PbCuO2 in P4/mmm
functional: MACE-MPA-0 (machine-learned potential)
remark: without LO-TO splitting
highest zone-center phonon frequency: 453 cm-1

SnGe2C3 in Cc, Cc order
functional: DFT (PBEsol)
theoretical band gap: 1.34 eV

barium monogermanide in Cmcm, -2% uniaxial strain parallel to [001]
functional: DFT (PBEsol)
lattice constant a: 5.023 Å
lattice constant b: 12.07 Å
lattice constant c: 4.163 Å
density: 5.524 g/cm³
mean distance to the nearest neighbour: 2.990 Å
shortest distance from Ge to its first shell of neighbours: 2.593 Å
expt.: BaGe (Cmcm): a = 5.057, b = 11.942, c = 4.299 Å (diffraction, on the paper's own axes)

TaPtAs2Br2 in Pm, +0.5% uniaxial strain parallel to [010]
functional: rev-vdW-DF2
theoretical band gap: 0.00 eV

PbSi3C2Ge2 in P3m1
functional: r2SCAN meta-GGA
density: 5.732 g/cm³
mean distance to the nearest neighbour: 2.149 Å
lattice constant a: 3.190 Å
lattice constant c: 15.15 Å
mean distance from the Pb site to its first shell of neighbours: 2.449 Å

NaGa4 in I4/mmm, +1% uniaxial strain along [001], other dimensions held
functional: DFT (PBEsol)
mean distance to the nearest neighbour: 2.702 Å
shortest distance from Ga to its first shell of neighbours: 2.507 Å
longest distance from Ga to its first shell of neighbours: 2.632 Å

La2TiBiO6 in R3, at 2 gigapascals
functional: DFT (PBEsol)
lattice constant a: 5.932 Å
lattice constant c: 14.79 Å
density: 6.972 g/cm³
mean distance to the nearest neighbour: 2.094 Å
shortest distance from Ti to its first shell of neighbours: 1.872 Å
longest distance from Ti to its first shell of neighbours: 1.872 Å

As3Se2S in P-3m1, at 5 gigapascals
functional: DFT-LDA
density of states within about 0.2 eV of the Fermi level: 0.478 states/eV per atom

WMoSe4 in Cc
functional: GFN1-xTB (tight binding)
remark: doubtful: it relaxed to a cell whose proportions differ from the given one's by over 8%
volume: 19.2 Å³/atom

Ag2CuSn in Pmm2, -0.8% biaxial strain parallel to (001)
functional: DFT (PBEsol)
remark: doubtful
energy relative to the unstrained cell: 0.792 meV/atom

HfMoS4 in P-6m2
functional: DFT-LDA
remark: doubtful
density of states within about 0.2 eV of the Fermi level: 0.146 states/eV per atom

cementite (iron carbide) in Pnma, -2% uniaxial strain parallel to [001]
functional: DFT (PBE)
volume: 9.5 Å³/atom
expt.: unstrained Fe3C (Pnma): volume 9.70 Å³/atom (340 K, diffraction)

scandium aluminate in Cm
functional: DFT (PBEsol)
theoretical band gap: 3.93 eV

WBiI in P-6m2, at 2 gigapascals
functional: rev-vdW-DF2
density of states within about 0.2 eV of the Fermi level: 0.918 states/eV per atom

ZrNiSi2 in Pmc21, ε_biax = +1.5% in the (100) plane, all other strains zero
functional: r2SCAN meta-GGA
density of states within about 0.2 eV of the Fermi level: 0.542 states/eV per atom
energy relative to the unstrained cell: 7.582 meV/atom
mean in-plane stress, positive in tension: 5.359 GPa

SrAs2O6 in P-31m, with the lattice vectors of CaAs2O6
functional: r2SCAN meta-GGA
remark: doubtful
hole mass (harmonic mean over directions): 2.763 m_e

B1 lead selenide
functional: WC
theoretical band gap: 0.16 eV
expt.: band gap 0.27 eV (cubic, 300 K)

tau-manganese aluminum
functional: DFT (PBE)
lattice constant a: 2.751 Å
lattice constant c: 3.495 Å
density: 5.145 g/cm³
mean distance to the nearest neighbour: 2.615 Å
expt.: a = 2.77, c = 3.54 Å (τ, tetragonally distorted CsCl type); MnAl (τ (L1_0), P4/mmm): density 5.2 g/cm³

CoNiCu in Imm2
functional: DFT (PBEsol)
net magnetic moment: 0.75 μB/atom

HfZrSi2O8 in I-4m2, -1.5% biaxial strain parallel to (001)
functional: DFT-LDA
remark: without LO-TO splitting
highest zone-center phonon frequency: 1049 cm-1
expt.: unstrained HfZrSi2O8 (alloy, I41/amd): highest zone-centre phonon 1014 cm⁻¹ (Raman spectroscopy)

hcp Mg in P63/mmc
functional: DFT-LDA
volume: 21.6 Å³/atom
expt.: volume 23.79 Å³/atom (diffraction)

Li2AuSn in F-43m, at 6 gigapascals
functional: optB88-vdW
volume: 16.3 Å³/atom
expt.: Li2AuSn (F-43m) at ambient pressure: volume 16.68 Å³/atom (diffraction)

La4SbP3 in Pm-3m
functional: DFT (PBE)
remark: doubtful
shear modulus (Hill average): 40.03 GPa
Young's modulus (Hill average): 100.0 GPa
elastic constant C11: 152.2 GPa
elastic constant C12: 23.65 GPa
elastic constant C44: 28.87 GPa
Poisson's ratio (Hill average): 0.249

Co2PtSi6 in P-3m1, on the lattice of Co2NiSi6
functional: DFT-LDA
theoretical band gap: 0.00 eV

PbSi4C5 in R3m
functional: PET-OMat-S (machine-learned potential)
shear modulus (Hill average): 132.0 GPa
Young's modulus (Hill average): 314.1 GPa
elastic constant C11: 364.9 GPa
elastic constant C12: 68.94 GPa
elastic constant C13: 56.61 GPa
elastic constant C33: 429.1 GPa

Ag6PAs in P4/mmm
functional: DFT (PBEsol)
density of states within about 0.2 eV of the Fermi level: 0.323 states/eV per atom

Y2GeSiO7 in C2/m, C2/m-ordered, unlike-pair fraction 100%
functional: DFT (PBEsol)
remark: doubtful
hole mass (harmonic mean over directions): 2.831 m_e

cadmium sulfide in P63mc, with the lattice vectors of CdSe
functional: DFT-LDA
lowest optical phonon at the zone centre (negative if imaginary): 50.65 cm⁻¹

CeZn5 in P6/mmm, +2.4% biaxial strain parallel to (11-20)
functional: PET-OMat-S (machine-learned potential)
volume: 18.4 Å³/atom
expt.: unstrained CeZn5 (P6/mmm): volume 18.06 Å³/atom (diffraction)

V4Ni4SnSi3 in P-43m
functional: r2SCAN meta-GGA
remark: doubtful: it includes the strain energy of another functional's geometry
formation energy: -0.29 eV/atom

W2Ta2Se7Te in Pm
functional: PBE+D3(BJ)
density of states within about 0.4 eV of the Fermi level: 0.459 states/eV per atom

Al6Se7 in P21/m
functional: r2SCAN+rVV10
volume: 21.2 Å³/atom